Calculated properties

PBEsol run on Ta2O5 (tantala) in No. 65, (010) face, 12.9 Å thin film finished: ionisation energy = 5.6 eV
PBEsol run on ordered InAl0.5Ga0.5O3 in No. 146 finished: E_f = -2.1 eV atom⁻¹
MACE-MPA-0 (machine-learned potential) run on HfO2 (hafnia) in No. 137, (100) face, 14.2 Å thin film finished: specific surface energy = 1.0 J m-2
PBE run on Cs2GeCS in P-6m2 (remark: doubtful) finished: near-Fermi-level density of states (DOS, window half-width ≈ 0.2 eV) = 0.589 states/eV per atom
rev-vdW-DF2 run on ordered GaTe0.5Se0.5 in No. 164 (remark: doubtful: it includes the strain energy of another functional's geometry) finished: E_f = -0.4 eV atom⁻¹
PBE run on ferroelectric LiNbO3 in R3c, Mg substituting for Li, 1 in 8 (remark: doubtful) finished: total spin moment m_s of the cell = 0.333 μB, maximum spin magnetic moment on a single atom = 0.080 μB
PBE run on CaBGeP, (100) film, roughly 8 angstroms thick, using the ordered phase's crystallographic axes finished: near-Fermi-level density of states (DOS, window half-width ≈ 0.2 eV) = 0.272 states/eV per atom
LDA run on WSeTe in No. 164, sheet, 1-layer-thick film finished: calculated band gap = 1.4 eV
WC run on Pd (palladium), (001) film, around 10 Å in thickness finished: near-Fermi-level density of states (DOS, window half-width ≈ 0.2 eV) = 2.169 states/eV per atom
r²SCAN run on (11-20) ordered Mg0.5Cd0.5Se surface in No. 160, 4.3 Å thin film finished: electron affinity = 3.4 eV
vdW-DF-cx run on ordered Sn0.125Ge0.625Si0.25 in No. 156 finished: near-Fermi-level density of states (DOS, window half-width ≈ 0.4 eV) = 0.076 states/eV per atom
BLYP run on (001) C54-titanium disilicide surface, 10.6 Å thin film finished: calculated band gap = 0.0 eV; vs observed: bulk TiSi2 (Fddd): band gap = 0 eV (a metal, no gap)